Within DFT (r2SCAN), NbWSi4 (Cmmm, no. 65) is found to have an E_form of -0.37 eV atom⁻¹.

In3GaN2As2 (Pm, no. 6) was studied in DFT-PBEsol, where its calculated band gap equals 0.00 eV.

molybdenum (Mo) was studied in PET-OMat-S (machine-learned potential), where its average volume per atom equals 15.8 A^3/atom. Experimentally, it has a volume of 15.59 Å³/atom (diffraction).

a trigonal dititanium carbide(11-20) slab (R-3m, no. 166) (film thickness 7.7 Å) was studied in MACE-MPA-0 (machine-learned potential), where its E_surf equals 2.84 J m⁻².

HfZrTi2Mo2N6 (Pm, no. 6) was studied in MACE-MPA-0 (machine-learned potential), where its average volume per atom equals 10.7 A^3/atom.

Substitutional Cd in aluminum (Al) (1 out of 27) was studied in AM05, where its N(E) within ~0.4 eV of E_F equals 0.384 states/eV per atom.

a rutile molybdenum dioxide(001) slab (P42/mnm, no. 136) (film thickness 6.3 Å) was studied in DFT-PBEsol (remark: doubtful: the cells may differ in a second way, such as a distortion that only some of them made, so their differences needn't come from the stated change), where its net spin moment equals 0.00 μ_B/atom.

MgAgLuB6 (Amm2, no. 38) was studied in revPBE, where its N(E) within ~0.4 eV of E_F equals 0.261 states/eV per atom.

The (100) surface of BaFe2P2O8 (P-1) (8.1 Å film) was studied in DFT-PBE, where its net spin moment equals 0.62 μ_B/atom.

AgCu5I6 (Pm) was studied in GFN1-xTB (tight binding), where its B_0 equals 51 GPa.

a rock salt strontium sulphide(110) slab (Fm-3m, no. 225) (film thickness 12.7 Å) was studied in SCAN, where its electron affinity (EA) equals 1.73 eV.

Within PET-OMat-S (machine-learned potential), a neutral Re antisite on the Mo site (site 1 of 2) in WMo2ReS8 (Pmm2, no. 25) (supercell size: 24 atoms, reference: pure elements) (remark: doubtful: it includes the strain energy of another functional's geometry) is found to have a formation enthalpy of 1.89 eV.

Ti3VC2N2 (C2/m) was studied in DFT-PBE, where its average volume per atom equals 9.6 A^3/atom.

A film with its surfaces parallel to the (110) planes of cadmium germanium arsenide (CdGeAs2) (around 8 Å in thickness, indices relative to the ordered structure's axes, outermost As exchanged for Bi) was studied in revPBE, where its electron affinity (EA) equals 3.92 eV.

Within DFT (LDA), a freestanding sheet of MoSeTe (P63mc, no. 186) (1L nanosheet) (remark: doubtful) is found to have an electron effective mass of 0.61 m0.

Within DFT-PBEsol, W3GeSi5 (Fmm2) (remark: doubtful) is found to have a N(E) within ~0.2 eV of E_F of 0.099 states/eV per atom.

Within HSE06@PBE, a BaMoS4(001) slab (I41/a, no. 88) (film thickness 16.2 Å) is found to have a calculated direct band gap of 2.177 eV.

Mg at the Zn position in ordered Cd0.5Zn0.5O (P3m1, no. 156) (11.1% Mg substitution) was studied in DFT (r2SCAN), where its a equals 3.390 Å, its c lattice constant equals 5.648 Å and its change in cell volume per atom equals -0.019 %.

The (111) surface of Li2O (Fm-3m) (13.4 Å film) was studied in MACE-MPA-0+D3(BJ) (machine-learned potential), where its E_surf equals 0.94 J m⁻².

Within PET-OMat-S (machine-learned potential), ordered Sn0.25Ge0.375Si0.375 (Cm, no. 8) is found to have an E_form of 0.13 eV atom⁻¹.

A freestanding sheet of HfSeTe (P3m1, no. 156) (3 layers thick) was studied in rev-vdW-DF2 (remark: doubtful), where its electron work function equals 5.05 eV.

A neutral Se vacancy in a sheet of InGaSSe (36-atom cell) was studied in DFT (r2SCAN) (remark: doubtful), where its valence band maximum below the vacuum level equals 5.66 eV.

an ordered CdS0.25Se0.75(010) slab (Cm, no. 8) (film thickness 4.3 Å) was studied in DFT-PBEsol, where its mean nearest-neighbor separation equals 2.505 Å, its film thickness (nucleus to nucleus) equals 2.784 Å and its smallest interatomic separation equals 2.442 Å.

Within DFT (LDA), Ge3SnSi2N8 (Pm, no. 6) is found to have a calculated band gap of 2.75 eV.

The (110) face of tantalum metal (Ta) (Im-3m, no. 229) (film thickness 7.0 Å) was studied in r2SCAN+rVV10 (remark: doubtful: it includes the strain energy of another functional's geometry), where its E_surf equals 2.81 J m⁻². In the lab, Ta (bcc, Im-3m) shows a mean surface energy of 2.9 J/m² (value for 0 K).

MgZnSiS4 (Imma) was studied in DFT (r2SCAN), where its E_form equals -0.88 eV atom⁻¹.

Within r2SCAN+SOC, a film with its surfaces parallel to the (010) planes of MgAl5 (thickness ≈ 7 Å, indexed as {110} in the underlying cubic cell, In substituted for the outermost Al) is found to have a N(E) within ~0.2 eV of E_F of 0.415 states/eV per atom.

Within DFT-PBE, a neutral Bi antisite on the Ag site in silver bismuth disulfide (AgBiS2) (R-3m, no. 166) (supercell size: 28 atoms, reference: pure elements) is found to have a formation enthalpy of 1.14 eV.

Within optB86b-vdW, the (001) surface of B19 TiPd (Pmma) (9.8 Å film) is found to have a N(E) within ~0.2 eV of E_F of 1.233 states/eV per atom.

a LiBiSeTe(100) slab (Pmn21, no. 31) (film thickness 6.7 Å) was studied in DFT (LDA), where its electron affinity (EA) equals 4.49 eV.

A freestanding sheet of carbon (C) (R-3m, no. 166) (2 layers thick) was studied in rVV10 (remark: doubtful), where its electron work function equals 4.32 eV. When C (graphene monolayer, P63/mmc) is measured, the work function is 4.4 eV (monolayer, UPS).

BaSrSi2N4 (Cmc21, no. 36) was studied in DFT-PBEsol, where its electron effective mass equals 0.43 m0.